DFT results

compound & symmetry & system & functional & remark & result & experiment \\
\hline
CGe2Si7 & R3m & - & AM05 & doubtful: it includes the strain energy of another functional's geometry & E$_f$ 0.26 eV atom⁻¹ & - \\
MgZnS2 & P-4m2 & +1% biaxial strain in the (001) plane & DFT-r2SCAN & - & theoretical smallest direct gap 3.156 eV & - \\
4H-tin(IV) sulfide & - & +2.25% shear, axes [1-100] and [11-20] & r2SCAN+D3(BJ) & - & ΔE vs. the undeformed cell 1.818 meV atom⁻¹; τ 1.121 GPa & - \\
strontium aluminum niobate (Sr$_2$AlNbO$_6$) & I4/m & - & optPBE-vdW & doubtful; without LO-TO splitting & highest Γ-point phonon frequency 812 1/cm & - \\
AgLiSe & Cmme & - & SCAN & - & E$_f$ -0.74 eV atom⁻¹ & - \\
GeHf$_3$O$_8$ & P2/m & - & DFT-r2SCAN & doubtful: two programs disagree under PBEsol & linear CTE α$_{avg}$ (300 K) 3.221 ppm/°C; thermodynamic Grüneisen parameter γ$_{th}$ at 300 K 0.848 & - \\
TiAl3 & P63/mmc & - & DFT (LDA) & - & density of electronic states g(E) within roughly 0.2 eV on either side of the Fermi level 0.600 states/eV per atom; ΔE (vs. I4/mmm phase) 79.25 meV atom⁻¹ & - \\
ScVO4 & P2/c & - & DFT-r2SCAN & - & lowest ω$_{opt}$(Γ) (< 0 if imaginary) 72.20 1/cm & - \\
Mo$_2$TiSi$_2$C$_5$ & R3m & (0001) in-plane biaxial strain of -2% & DFT-r2SCAN & - & length of lattice vector a 3.105 Å; c-axis lattice parameter 41.26 Å; crystallographic density D$_x$ 5.148 g/cm³; average nearest-neighbour interatomic distance 1.926 Å; minimum first-shell coordination distance d$_{min}$ of Ti 1.961 Å; first-shell Ti bond distance (max.) 2.119 Å & - \\
Al$_2$CuAg & Pmmm & - & HSEsol & - & density of electronic states g(E) within roughly 0.2 eV on either side of the Fermi level 0.260 states/eV per atom; ⟨v$_F$⟩ 11.34 10⁵ m/s & - \\
Mg2Zn2SSe3 & P3m1 & +2% uniaxial strain along [11-20] & DFT-PBEsol & - & atomic volume 23.5 Å^3/atom & - \\
ordered Hf$_{0.5}$Ti$_{0.5}$PdW & Imm2 & - & DFT-PBEsol & without LO-TO splitting & highest Γ-point phonon frequency 298 1/cm & - \\
NiTi$_2$Si$_2$ & P4/mbm & - & r2SCAN+rVV10 & - & E$_f$ -0.78 eV atom⁻¹ & - \\
ZnAuZr & Amm2 & - & r2SCAN+SOC & - & density of electronic states g(E) within roughly 0.4 eV on either side of the Fermi level 0.567 states/eV per atom & - \\
ordered ScSe$_{0.5}$S$_{0.5}$ & R-3m & - & DFT-r2SCAN & - & atomic volume 19.0 Å^3/atom & - \\
BaScPt2Zn & I-4m2 & - & SevenNet-0 (machine-learned potential) & - & incompressibility 66 GPa & - \\
AlYO$_2$S & P4mm & - & PET-OMAD-S (machine-learned potential) & - & incompressibility 118 GPa & - \\
8H-ZnS & P63mc & at 6 GPa & PET-OMAD-S (machine-learned potential) & - & atomic volume 18.0 Å^3/atom & ZnS (8-layer polytype, P63mc) at ambient pressure: volume 19.71 Å³/atom (diffraction) \\
Ti4Ru & I4/m & - & optPBE-vdW & - & density of electronic states g(E) within roughly 0.2 eV on either side of the Fermi level 1.375 states/eV per atom & - \\
ScYAs$_2$ & R-3m & - & PET-OMAD-S (machine-learned potential) & - & E$_f$ -1.49 eV atom⁻¹ & - \\
ordered ZnSe$_{0.25}$Te$_{0.75}$ & Pmm2 & - & DD-RSH-CAM+SOC & - & theoretical smallest direct gap 2.123 eV & - \\
ordered In$_{0.2}$Al$_{0.8}$Sb & I-4 & - & DFT (LDA) & doubtful & average electron effective mass 0.16 m0 & - \\
HfSn3O8 & P2 & - & DFT-PBEsol & - & mean electronic dielectric constant ε$_∞$ 4.716; directionally averaged long-wavelength refractive index 2.172 & - \\
RbK2Ag3Sb2 & R-3m & - & DD-RSH-CAM & - & theoretical band-gap energy 1.94 eV & - \\
Al$_4$MgSr & P6/mmm & ε_[11-20] = -1%, uniaxial & DFT-HSE06 & - & lowest ω$_{opt}$(Γ) (< 0 if imaginary) 87.43 1/cm & - \\
BePbS2 & Pmc21 & - & DFT-r2SCAN & - & atomic volume 23.4 Å^3/atom & - \\
Pt$_3$Ru$_5$ & P-6m2 & - & HSEsol & - & density of electronic states g(E) within roughly 0.2 eV on either side of the Fermi level 0.857 states/eV per atom & - \\
Br3F & Cmc21 & - & rVV10 & without LO-TO splitting & highest Γ-point phonon frequency 377 1/cm & - \\
cadmium diarsenide (CdAs$_2$) & I4$_1$22 & (001) in-plane biaxial strain of -2% & DFT-PBEsol & - & length of lattice vector a 7.800 Å; c-axis lattice parameter 4.752 Å; crystallographic density D$_x$ 6.024 g/cm³; average nearest-neighbour interatomic distance 2.528 Å; minimum first-shell coordination distance d$_{min}$ of As 2.454 Å; first-shell As bond distance (max.) 2.677 Å & unstrained CdAs2 (I4122): a = 7.954, c = 4.678 Å; unstrained CdAs2 (tetragonal, I4122): density 5.64 g/cm³ \\
OsBa$_2$H$_6$ & Fm-3m & - & DFT-HSE06 & - & atomic volume 14.4 Å^3/atom & - \\
TaWV2S8 & P3m1 & - & r2SCAN+D3(BJ) & - & lowest ω$_{opt}$(Γ) (< 0 if imaginary) 18.02 1/cm & - \\
Hf3Ru2Ir & P4/mmm & - & DFT-PBEsol & - & electron-phonon resistivity at 300 K 22.6 μΩ-cm & - \\